Formula & Case & Theory & V/N [Å³/atom] & experiment \\
\hline
gray tin (Sn) & under biaxial strain of -3% in the (001) plane & LDA & 33 & unstrained Sn (Fd-3m): volume = 34.19 Å³/atom (diffraction) \\